1. alpha-Sn2Hg3K2S8, using the r2SCAN-rVV10 relaxed structure: r2SCAN0 computed band gap 3.02 eV; vs measured: band gap = 2.39 eV (α, orthorhombic)
2. trirutile cobalt tantalate: r2SCAN, corrected for spin-orbit coupling computed band gap 1.69 eV; vs measured: optical gap = 3.22 eV (taking the gap as direct, at an unstated temperature, by diffuse reflectance, on a powder)
3. thorium oxysulfide (ThOS) (P4/nmm), at the r²SCAN equilibrium geometry: G₀W₀@r2SCAN computed band gap 2.62 eV; vs measured: optical gap = 2.22 eV (at an unstated temperature, by optical absorption, on a single crystal)
4. LiSrAlF6 (P-31c): r2SCAN0 computed band gap 11.08 eV; vs measured: optical gap = 10.4 eV (optical absorption edge)
5. bismuth zinc oxyborate (Bi2ZnB2O7) (Pba2): LAK computed band gap 3.07 eV; vs measured: Bi2ZnB2O7 (phase not stated): band gap = 3.03 eV
6. monoclinic sodium antimony disulfide (C2/c): PBE0 computed band gap 2.31 eV; vs measured: optical gap = 1.73 eV (at room temperature, by diffuse reflectance, on a powder)
7. BiCdO2Cl (P21/m), on the r2SCAN+rVV10 structure: G₀W₀@HSE06 computed band gap 4.95 eV
8. CuBaSeF (P4/nmm): HSE06 computed band gap 2.61 eV; vs measured: band gap = 3.0 eV (298 K, bulk sample, undoped)
9. ZnB12O24H10 (P21/c), using the r2SCAN-rVV10 relaxed structure: PBE0 computed band gap 8.70 eV
10. IrSb3 (Im-3): SCAN computed band gap 0.17 eV
11. BiCsGeS4 (P21/c): PBE0 computed band gap 3.64 eV; vs measured: BiCsGeS4 (monoclinic): band gap = 2.28 eV
12. anatase titanium dioxide (I41/amd): rVV10 computed band gap 2.03 eV; vs measured: band gap = 3.2 eV (anatase, bulk)
13. rocksalt potassium bromide: r2SCAN computed band gap 5.06 eV; vs measured: band gap = 7.4 eV (rock salt, mostly low-temperature values)
14. CdTl4I6 (P4/mnc), using the r2SCAN-rVV10 relaxed structure: r2SCAN0 computed band gap 3.52 eV; vs measured: band gap = 2.8 eV
15. TbPO4 (I41/amd): r2SCANh (remark: 4f levels left out) computed band gap 7.63 eV
16. Mo3Mn2O8 (P63mc), using the r2SCAN+U-optimized structure: HSE06 computed band gap 2.62 eV